DFT results

With HSE06, we obtain for Ba2ThS6 (space group No. 137) a calculated min. direct gap of 2.34 eV, a bandgap calculated with spin–orbit coupling (SOC) of 2.28 eV and a calculated direct band gap with SOC of 2.34 eV. When Ba2ThS6 (P42/nmc) is measured, the band gap is 2.46 eV (optical measurement).